Formula; Space group; System; Method; Calculated bandgap [eV]; experiment
Ti6Sn2O; Fm-3m; -; HSE06 hybrid DFT; 0.00; -
Sr2CuO3; Immm; -2% uniaxial strain along [001]; HSE06 hybrid DFT; 0.00; unstrained Sr2CuO3 (single-chain cuprate, Immm): band gap = 1.5 eV
FrLuS2; P63/mmc; on the lattice of FrLuSe2; HSE06 hybrid DFT; 2.88; -
ordered BaSe0.25S0.5Te0.25; Pmmm; -; r2SCAN0+SOC; 3.34; -